When Ca2RuH6 in Fm-3m (reaction: release_Ru) is calculated with the RPA on a reaction (on r2SCAN's orbitals), the energy to give off solid Ru by the RPA is 1.8 eV per Ru atom.

When CrVTe4 in Pnma is calculated with r2SCAN+rVV10, the crystal density is 6.55 g/cc, the energy relative to the most stable decomposition products is 17 meV per atom and the cohesive energy of the solid is 3.56 eV per atom.

We ran r2SCAN on YGeO3 in P41212 (NSP calculation) and found that its cell volume per atom is 13.7 Å^3/atom.

We ran r2SCAN+rVV10 on YC3N5 in P21/c and found that its calculated energy band gap is 2.44 eV.

We ran HSE06 on NiAs-type magnesium telluride and found that its calculated smallest direct gap is 2.72 eV. Experiment gives MgTe (F-43m) a band gap of 3.6 eV.

We ran r2SCAN+rVV10 on GaAl2MoTe6 in C2 and found that its cell volume per atom is 31.5 Å^3/atom.

When the (114) face of Sc3NiC4 in Immm (NSP calculation) is calculated with r2SCAN, the workfunction is 3.00 eV.

We ran r2SCAN+rVV10 on the (100) face of Th4AuAs3 in I4/mmm and found that its workfunction is 3.38 eV.